Computed values

Crystal; Symmetry; Case; experimental value; Theory; Mean atomic volume [Å^3/atom]
BaCaZr₂O₆; P4/mmm; -; -; DFT-PBE; 14.7
BiFeO₃; R3m; -; BiFeO3 (R3c): volume 12.47 Å³/atom (295 K, diffraction); DFT-PBE; 13.3
CoNiC₂O₆; R3̄; -; -; DFT-PBE; 9.4
ordered Ga₀.₂₅Al₀.₇₅N; Cm; -; -; PET-OMAD-S (machine-learned potential); 10.7
Hf2Zr3VN6; P3m1; -; -; SCAN; 11.2
InGa₅N₆; R3; -; -; DFT-PBE; 12.4
TaN; P63mc; -; TaN (P6/mmm): volume 11.31 Å³/atom (diffraction); PET-OMat-S (machine-learned potential); 13.2
fcc Pt; -; -; volume 15.09 Å³/atom (diffraction); DFT-r2SCAN; 15.3
MnTe; P6₃/mmc; -0.5% biaxial strain in the (0001) plane; unstrained MnTe (Fm-3m): volume 26.73 Å³/atom (diffraction); DFT-PBEsol; 21.0
In2AlAs3; I-4m2; -; -; optB88-vdW; 27.2
Cu2ZrWO6; R-3; -; -; PET-MAD-S 1.6 (machine-learned potential); 11.2
Al₂O₃; R3m; -2.4% uniaxial strain along [0001]; unstrained Al2O3 (R-3c): volume 8.47 Å³/atom (diffraction); PET-MAD-S 1.6+D3(BJ) (machine-learned potential); 8.8